DFT results

monoclinic H1 I1 Se1 Ti1 (No. 8) by HSE06+D3 => calculated band gap 1.54 eV
monoclinic Ge1 Si1 Sn2 (No. 8) by LDA => calculated band gap 0.00 eV
tetragonal Au1 Ba1 In5 (No. 123) by HSE06 => calculated band gap 0.00 eV
tetragonal S2 Se1 Sn4 Te1 (No. 99) by LAK => calculated band gap 0.49 eV
tetragonal Cu1 Nb1 Ni2 (No. 123) by HISS => calculated band gap 0.00 eV
monoclinic Al7 Co1 (No. 10) by SG4 => calculated band gap 0.00 eV
monoclinic As1 Ga3 P1 Sb1 (No. 8) by evGW0@r²SCAN => calculated band gap 1.44 eV
TaGe (Fdd2) by LDA => calculated band gap 0.00 eV
HgZn3STe3 (P3m1), +2.4% biaxial strain in the (10-10) plane, other dimensions held by revPBE0 => calculated band gap 1.09 eV
monoclinic C1 N1 Ta2 V2 (No. 6) by PBEsol+DMFT => calculated band gap 0.00 eV
orthorhombic Cd1 Ge1 Zn1 (No. 63) by BEEF-vdW (remark: doubtful: it relaxed to a cell whose proportions differ from the given one's by over 8%) => calculated band gap 0.00 eV
monoclinic As1 Ir2 Sb1 Se2 (No. 4), -2.25% [001] uniaxial strain, lateral dimensions fixed by r²SCAN0 => calculated band gap 2.61 eV
rhombohedral Cr3 V5 (No. 155) by LDA (VWN) => calculated band gap 0.00 eV
D022 NbAl3, biaxially strained by -0.8% in the (110) plane by GGA-PBEsol => calculated band gap 0.00 eV [measured: unstrained NbAl3 (phase not stated): band gap 0 eV (metallic, no gap)]
orthorhombic Al1 As4 B2 In1 (No. 25), at the lattice parameters of InAlB2P4 by evGW@r²SCAN => calculated band gap 0.64 eV
orthorhombic Mo1 Ni1 Pt1 V1 (No. 47) by TM => calculated band gap 0.00 eV
monoclinic Cu3 Ga1 O6 Y2 (No. 12) by AM05 => calculated band gap 2.01 eV
YRu2P2 (I4/mmm) by HSE12s => calculated band gap 0.00 eV
cubic Fe3 P1 Pd1 (No. 221) by rVV10 => calculated band gap 0.00 eV
wurtzite GaP (P63mc) by rMS-RPBEl => calculated band gap 1.64 eV [measured: GaP (P63mc): band gap 2.19 eV (nanostructure, film, 10 K, photoluminescence excitation)]
trigonal As1 Ga2 In1 N2 (No. 156), (10-10) plane strained biaxially by +3.6%, remaining dimensions unchanged by HSE06 => calculated band gap 0.00 eV
tetragonal Ag1 Cs5 I4 (No. 139) by GGA-PBEsol => calculated band gap 1.72 eV
Mn2GaC MAX phase (No. 194) by r²SCAN => calculated band gap 0.00 eV
tetragonal Au1 Sr2 (No. 139) by HSE06 => calculated band gap 0.00 eV
orthorhombic Mg3 O4 Sr1 (No. 65) by r²SCAN => calculated band gap 4.00 eV
monoclinic Cs2 Hg1 S4 Sn1 (No. 5) by LDA => calculated band gap 1.63 eV
tetragonal Ba1 P1 Pt3 (No. 99) by HSE06 (remark: doubtful: it relaxed to a cell whose proportions differ from the given one's by over 8%) => calculated band gap 0.00 eV
orthorhombic Al2 Ga2 P3 Sb1 (No. 38) by HSE06 => calculated band gap 0.92 eV
Hf3Sn (Pm-3m) by LDA (VWN) => calculated band gap 0.00 eV
monoclinic Ga2 S1 Se1 (No. 8) by LMBJ => calculated band gap 1.90 eV
monoclinic C2 Mo1 Nb1 W2 (No. 6) by HSE06 => calculated band gap 0.00 eV
L12 Pt3In, biaxially strained by +0.8% in the (111) plane by r²SCAN+D3(BJ) => calculated band gap 0.00 eV [measured: unstrained Pt3In (Cu3Au type, Pm-3m): band gap 0 eV (a metal, no gap)]